Simulation summary

RbZn4P2Bi (space group R-3m); r2SCAN (remark: without LO-TO splitting); highest Γ-point phonon frequency 307 1/cm
InGaAl3N5 (space group R3m, #160), +1.5% (0001) biaxial strain; PBEsol (remark: without LO-TO splitting); highest Γ-point phonon frequency 817 1/cm
Ca2Ag6AlGa3 (space group P-6m2); PBEsol (remark: without LO-TO splitting); highest Γ-point phonon frequency 303 1/cm
CdZn6S7 (space group R3m, #160); PBEsol (remark: without LO-TO splitting); highest Γ-point phonon frequency 345 1/cm
CsInCl3 (space group Fm-3m, #225); PBEsol (remark: without LO-TO splitting); highest Γ-point phonon frequency 244 1/cm [lab value: CsInCl3 (charge-ordered distorted double perovskite, I4/m): highest zone-centre phonon = 279 cm⁻¹ (295 K, Raman spectroscopy)]
Ti3Si4C7 (space group R3m, #160); PBEsol (remark: without LO-TO splitting); highest Γ-point phonon frequency 847 1/cm
Rb2CaMgAs2 (space group P-4m2, #115); LDA (remark: without LO-TO splitting); highest Γ-point phonon frequency 258 1/cm
La2CuAl3 (space group P3m1); PBEsol (remark: without LO-TO splitting); highest Γ-point phonon frequency 350 1/cm
CoPt3 (space group I4/mmm, #139); PET-OMat-S (machine-learned potential) (remark: without LO-TO splitting); highest Γ-point phonon frequency 186 1/cm
KCd2InSe4 (space group I-42m, #121); HSE06 (remark: doubtful: it relaxed to a cell whose proportions differ from the given one's by over 8%; without LO-TO splitting); highest Γ-point phonon frequency 214 1/cm
MgGeO3 (space group P21/m, #11); rVV10 (remark: without LO-TO splitting); highest Γ-point phonon frequency 810 1/cm [lab value: MgGeO3 (R-3): highest zone-centre phonon = 722 cm⁻¹ (powder, Raman and infrared spectroscopy)]
Al2InGa (space group P4/mmm, #123); SevenNet-l3i5 (machine-learned potential) (remark: without LO-TO splitting); highest Γ-point phonon frequency 159 1/cm
MgCd2STe2 (space group P3m1, #156); PBEsol+SOC (remark: without LO-TO splitting); highest Γ-point phonon frequency 265 1/cm
BeHgMg2S4 (space group R3m); r2SCAN (remark: without LO-TO splitting); highest Γ-point phonon frequency 598 1/cm
CaF2-type NiSi2; HISS (remark: without LO-TO splitting); highest Γ-point phonon frequency 347 1/cm
Fr2AgCl5 (space group P4/mmm); r2SCAN (remark: without LO-TO splitting); highest Γ-point phonon frequency 280 1/cm
S (space group Cmme, #67), at a pressure of 8 GPa; rev-vdW-DF2 (remark: without LO-TO splitting); highest Γ-point phonon frequency 731 1/cm [lab value: S (orthorhombic (rhombic), Fddd) at ambient pressure: highest zone-centre phonon = 473 cm⁻¹ (polycrystal, 300 K, Raman-active Ag internal mode, Raman scattering)]
LaPdAg2 (space group R3m, #160); HSE06 (remark: without LO-TO splitting); highest Γ-point phonon frequency 160 1/cm
AuSbS (space group Pmn21, #31); r2SCAN (remark: doubtful: it relaxed to a cell whose proportions differ from the given one's by over 8%; without LO-TO splitting); highest Γ-point phonon frequency 297 1/cm
Na2MgGeTe4 (space group I-42m, #121); r2SCAN (remark: without LO-TO splitting); highest Γ-point phonon frequency 267 1/cm
CaLaAu2As2 (space group P-3m1, #164); r2SCAN (remark: without LO-TO splitting); highest Γ-point phonon frequency 183 1/cm
HfNb5N6 (space group P-6m2, #187); MACE-MPA-0 (machine-learned potential) (remark: without LO-TO splitting); highest Γ-point phonon frequency 612 1/cm
Na2PtI6 (space group R-3, #148), under uniaxial strain of -3% in the [11-20] direction; PET-OMat-S+D3(BJ) (machine-learned potential) (remark: without LO-TO splitting); highest Γ-point phonon frequency 175 1/cm
Cu7Si (space group Fm-3m), +1% uniaxial strain along [110]; LDA (remark: without LO-TO splitting); highest Γ-point phonon frequency 327 1/cm